Calculated properties

KBaAs (F-43m) by DFT-r2SCAN → ΔEf -1.0 eV/atom
Cs2Na2MgZnO4 (C2) by DFT-PBEsol → ΔEf -1.6 eV/atom
orthorhombic Ti3TaNb2Mo3Al3 (Cmm2, #35) by DFT-PBEsol → ΔEf -0.3 eV/atom
HfZrGa (P63/mmc) by PET-OMat-S (machine-learned potential) → ΔEf -0.4 eV/atom
hexagonal strontium monoxide (SrO) (P63/mmc, #194), wurtzite starting geometry by TM → ΔEf -2.7 eV/atom [experiment: SrO (Fm-3m): formation enthalpy = -592 kJ/mol (298 K, Kubaschewski thermochemical tables)]
cubic intermetallic BaSrSn (F-43m, #216) by DFT-HSE06 → ΔEf -0.7 eV/atom
NaKO (R3m) by PBEsol+D3(BJ) (remark: doubtful: it includes the strain energy of another functional's geometry) → ΔEf -1.2 eV/atom
triclinic cesium magnesium beryllium bromide CsMgBeBr5 (P1, #1) by MS2 (remark: doubtful: it includes the strain energy of another functional's geometry) → ΔEf -1.6 eV/atom
tetragonal calcium niobium oxide Ca2NbO4 (I4/mmm, #139) by DFT-HSE06 → ΔEf -2.8 eV/atom
hexagonal strontium aluminum phosphide SrAl2P2 (P63/mmc, #194) by DFT-r2SCAN → ΔEf -0.9 eV/atom
rhombohedral CuSnGe2O6 (R3, #146) by DFT-r2SCAN (remark: doubtful: it includes the strain energy of another functional's geometry) → ΔEf -1.4 eV/atom
tetragonal calcium indium selenide CaInSe2 (P4/mmm, #123) by DFT-r2SCAN → ΔEf -1.4 eV/atom
orthorhombic CsSnBr3 (Pnma) by r2SCAN+rVV10+SOC → ΔEf -1.5 eV/atom
tetragonal zirconium platinum oxide ZrPtO4 (I41md, #109) by DFT (LDA) (remark: doubtful: it includes the strain energy of another functional's geometry) → ΔEf -2.3 eV/atom
Pb3Cd2SeTe4 (R-3m) by DFT (LDA) → ΔEf -0.4 eV/atom
orthorhombic hafnium molybdenum oxide HfMo2O (Cmmm, #65) by LAK → ΔEf -0.7 eV/atom
orthorhombic Cd4ZnS3Se2 (Imm2, #44) by PET-OMat-S+D3(BJ) (machine-learned potential) → ΔEf -0.6 eV/atom
vacancy-ordered double perovskite rubidium hexachlorozirconate by PET-MAD-S 1.6 (machine-learned potential) → ΔEf -2.3 eV/atom
orthorhombic intermetallic Zr6Ag3Al2In (Cmmm, #65) by AM05 (remark: doubtful: it includes the strain energy of another functional's geometry) → ΔEf -0.3 eV/atom
rhombohedral In2B3P4As (R3m, #160) by r2SCAN+D3(BJ) → ΔEf 0.0 eV/atom
hexagonal intermetallic ZrAgIn (P63/mmc, #194) by DFT-HSE06 → ΔEf -0.2 eV/atom
CoAl4 (R-3m) by RPA@PBEsol (remark: doubtful: it includes the strain energy of another functional's geometry) → ΔEf -0.1 eV/atom [experiment: CoAl4 (phase not stated): formation enthalpy = -38.5 kcal/mol (298 K)]
monoclinic intermetallic Co4Ni2Pt3 (C2/m, #12) by DFT-HSE06 → ΔEf -0.3 eV/atom
Eu2AgMg (Amm2) by DFT-PBEsol → ΔEf -0.1 eV/atom
trigonal Hf3V3C2N4 (P3m1, #156) by DFT-r2SCAN → ΔEf -1.3 eV/atom
trigonal Ba3Se2Te (P-3m1, #164) by PBEsol+D3 → ΔEf -1.9 eV/atom
monoclinic In2Ga5N4As3 (Cm, #8) by DFT-PBEsol → ΔEf -0.1 eV/atom
tetragonal copper thallium aluminum sulfide Cu2TlAlS4 (I-42m, #121) by PET-OMat-S (machine-learned potential) → ΔEf -0.5 eV/atom
hexagonal cerium palladium phosphide CePdP (P63/mmc, #194) by DFT (LDA) → ΔEf -1.2 eV/atom
tetragonal ordered Hf0.25Zr0.75O2 (I-42m, #121) by DFT-PBEsol → ΔEf -3.6 eV/atom
orthorhombic TiWCN (Amm2, #38) by SevenNet-0 (machine-learned potential) → ΔEf -0.6 eV/atom
monoclinic Mg2AlGeP (P21/m, #11) by DFT-HSE06 (remark: doubtful: it includes the strain energy of another functional's geometry) → ΔEf -0.4 eV/atom